First-principles data

Ni7 Pt1 (P-6m2) / r2SCAN meta-GGA / magnetic moment: 0.70 μB per atom
Mg2 Mo1 O6 Sc1 (C2/m) / AM05 / density of states within about 0.2 eV of the Fermi level: 0.284 states/eV per atom / spin polarisation near the Fermi level: 76.46 % / largest spin moment on one atom: 0.730 μB
Fe6 Ga2 N1 (P4/mmm), biaxial ε∥ = +2.4%, (001) plane / DFT (PBEsol) / lattice constant a: 3.792 Å / lattice constant c: 6.792 Å / density: 8.305 g/cm³ / mean distance to the nearest neighbour: 2.146 Å / shortest distance from Ga to its first shell of neighbours: 2.529 Å / longest distance from Ga to its first shell of neighbours: 2.685 Å
PbTa2O6 (Pmma) / r2SCAN meta-GGA / calculated band gap: 2.87 eV
C2 Nb3 P2 Zr1 (P3m1) / HSE06 hybrid DFT / density of states within about 0.2 eV of the Fermi level: 0.212 states/eV per atom
C12H11Cl3CoN6 (P-1), 1 GPa / r2SCAN+SOC / magnetic moment: 0.09 μB per atom
LaYScAlO6 (R3), -0.5% uniaxial strain along [11-20] / PET-MAD-S 1.6+D3(BJ) (machine-learned potential) / energy relative to the unstrained cell: 0.233 meV/atom / uniaxial stress, positive in tension: -1.189 GPa
Hf5 Ta4 (P-3m1) / HSE12s / density of states within about 0.2 eV of the Fermi level: 0.964 states/eV per atom
Hf2 S4 Se2 Sn1 (P3m1) / TASK / onset of strong absorption (10 per μm): 2.698 eV / reflectance at 589 nm: 24.59 % / refractive index at 589 nm: 2.968 / extinction coefficient at 589 nm: 0.011 / refractive index at 193 nm: 2.465 / extinction coefficient at 193 nm: 1.741
Nb1 Re1 S6 V1 (Cm) / r2SCAN+D3(BJ) (remark: doubtful: it includes the strain energy of another functional's geometry) / formation energy: -1.06 eV per atom
Co1 Mn1 (P3m1), biaxial ε∥ = -1.2%, (10-10) plane / DFT-LDA / magnetic moment: 0.32 μB per atom
Ca4TiN4 (P-1), -3% uniaxial strain along [001], other dimensions held / optPBE-vdW / calculated band gap: 1.69 eV
Al2 N2 Nb1 W3 (P3m1), lattice parameters set to Ti3NbAl2N2 values / DFT-LDA / calculated band gap: 0.00 eV
MnB2 (P6/mmm) / PBEsol+SOC (remark: not the ground state) / density of states within about 0.2 eV of the Fermi level: 0.308 states/eV per atom / largest spin moment on one atom: 1.731 μB / largest orbital moment on one atom, in size: 0.001 μB; vs measured: ordered moment 2.6 μB (for Mn, 77 K)
Ag3 Al1 F8 (C222) / r2SCAN-L / calculated band gap: 0.00 eV
V3Al (Cmcm) / DFT (PBEsol) / formation energy: -0.14 eV per atom
La2 Sn2 Zr1 (Immm) / DFT (PBEsol) / elastic Debye temperature: 236.0 K
rocksalt TaC, biaxial ε∥ = -1.2%, (111) plane / DFT (PBEsol) / volume: 10.8 Å³ per atom; vs measured: unstrained TaC (Fm-3m): volume 11.04 Å³/atom (diffraction)
Ga2Al4P3Sb3 (P-4m2) / DFT (PBEsol) / formation energy: -0.25 eV per atom
B4 N2 P1 Sb1 (Cm), biaxial ε∥ = -1%, (100) plane / r2SCAN+rVV10 / lattice constant a: 13.50 Å / lattice constant b: 2.637 Å / lattice constant c: 5.292 Å / density: 4.131 g/cm³ / mean distance to the nearest neighbour: 1.636 Å / shortest distance from B to its first shell of neighbours: 1.410 Å
Cl3 Sc1, free-standing 2D crystal / r2SCAN meta-GGA / ionization energy: 8.57 eV
Cu3 V1 (Pmmn) / r2SCAN meta-GGA / transverse speed of sound in a polycrystal: 2.866 km/s / elastic Debye temperature: 419.1 K
Cd1 Mg5 S6 (P3m1) / PET-OMat-S (machine-learned potential) / elastic constant C44: 16.79 GPa / Poisson's ratio (Hill average): 0.343 / longitudinal speed of sound in a polycrystal: 5.665 km/s / transverse speed of sound in a polycrystal: 2.767 km/s / elastic Debye temperature: 322.6 K
As1 Ga5 Sb2 Te3 (Pmm2) / r2SCAN meta-GGA / volume: 29.3 Å³ per atom